{"formula": "PdSe2", "sg": "Pa-3", "xc": "r2SCAN", "mean atomic volume [Å3/atom]": 20.2, "lab value": "PdSe2 (Pbca): volume 21.20 Å³/atom (diffraction)"}